First-principles data

When AlGa2In5Sb8 in Amm2, #38 is calculated with PBE+D3(BJ) (remark: doubtful: it includes the strain energy of another functional's geometry), the formation energy is -0.05 eV/atom.
When a monoclinic Ga2O3(001) slab (22.9 Å thick film) is calculated with SevenNet-l3i5 (machine-learned potential), the surface energy is 0.98 J/m2.
When a rock salt ZrN(110) slab in Fm-3m, #225 (8.1 Å thick film) is calculated with GGA-PBEsol, the mean distance to the nearest neighbour is 2.170 Å, the distance between the film's outermost nuclei is 6.243 Å and the shortest distance between two atoms is 2.137 Å.
When a (111) film of CoSi2 (about 12 Å thick, with Cu for the outermost Si) is calculated with PW91, the computed band gap is 0.00 eV.
As measured, SnS0.75Se0.25 (alloy, orthorhombic, Pnma) has a smallest direct gap of 1.2 eV (film, UV-Vis transmission). When a sheet of Sn4SeS3 in Pm (2 layers) is calculated with HSE06@PBE, the computed band gap is 1.08 eV.
We ran GGA-PBEsol on Nb2TaSrC6 in Cm, #8 (remark: doubtful: it includes the strain energy of another functional's geometry) and found that its energy of mixing from SrNb3C6 and SrTa3C6 in the R3m structure is -1.054 meV/atom.
We ran DFT-LDA on Co3NiSi4 in R3 and found that its volume is 10.5 Å³/atom.
We ran r²SCAN on ordered PbSe0.5S0.5 in P4/mmm, #123 and found that its shear modulus (Hill average) is 30.04 GPa, its Young's modulus (Hill average) is 76.02 GPa, its energy of mixing from PbSe and PbS in the Fm-3m structure is 12.84 meV/atom, its Poisson's ratio (Hill average) is 0.265, its longitudinal speed of sound in a polycrystal is 3.484 km/s and its transverse speed of sound in a polycrystal is 1.969 km/s.
When the N_i× defect in beta-Si3N4 in P6_3/m, #176 (28-atom host supercell) is calculated with GGA-PBEsol (remark: doubtful), the largest spin moment on one atom is 0.252 μB.
When Sn2Mn3V2Ta in Amm2, #38 is calculated with GGA-PBEsol, the volume is 14.6 Å³/atom.
We ran SevenNet-0+D3(BJ) (machine-learned potential) on the Se_Ga× defect (site 2 of 2) in γ-GaSe (supercell of 28 atoms, under selenium-rich conditions) and found that its formation energy is 0.58 eV.
We ran PET-OMat-S (machine-learned potential) on the Ni_Ge× defect in ordered Ni3Ge0.5Si0.5 in P4/mmm, #123 (32-atom supercell, elemental reference states) and found that its formation energy is 1.54 eV.
We ran GGA-PBE on a 2D form of 1T-TiSe2 in P-3m1, #164 (2 monolayers) and found that its density of states within about 0.2 eV of the Fermi level is 0.283 states/eV per atom.
When the Sb_S defect (next to 3 In) in rhombohedral In2ZnS4 in R3m, #160 (dopant: Sb, 25%) is calculated with HSE (remark: doubtful: a missing or small moment may come from starting with too little spin, or none), the computed gap between filled and empty levels is 0.000 eV, the net spin moment of the cell is 0.000 μB and the largest spin moment on one atom is 0.000 μB.
When the (001) surface of KF in Fm-3m (10.8 Å film) is calculated with GGA-PBE, the electron affinity is 0.83 eV.
When a neutral Ge vacancy in GeC2Si5 in Amm2 (32-atom cell, from the pure elements) is calculated with GGA-PBEsol, the formation energy is -0.42 eV.
When VTiO4 in Pmn2_1, #31 is calculated with PBE+U, the magnetic moment is 0.17 μB/atom.
We ran GGA-PBE on a Cd2BaSb2(11-20) slab in P-3m1, #164 (4.9 Å thick film) and found that its mean distance to the nearest neighbour is 2.985 Å, its distance between the film's outermost nuclei is 2.822 Å and its shortest distance between two atoms is 2.857 Å.
Experiment gives Co (Fm-3m) a saturation moment per atom of 1.7 μB (close-packed cubic). We ran DFT-LDA on Co in Fm-3m and found that its magnetic moment is 1.54 μB/atom.
We ran PET-OMat-S+D3(BJ) (machine-learned potential) on the Hg_Na defect in B1 NaBr (substituted fraction x = 1/16) and found that its substitution energy is 3.42 eV.
We ran DFT-LDA on NiHfGeSi in Pmn2_1, #31 and found that its density of states within about 0.2 eV of the Fermi level is 0.329 states/eV per atom.
When a 2D form of NbSTe in R3m, #160 (3 monolayers) is calculated with vdW-DF-C09, the cleavage energy is 0.54 J/m2.
We ran LDA (VWN) on Nb2CN in P-3m1, #164 and found that its computed band gap is 0.00 eV.
We ran GGA-PBEsol on Pt substituting for Ir in C15 CaIr2 in Fd-3m (1 in 16) and found that its substitution energy is -0.81 eV.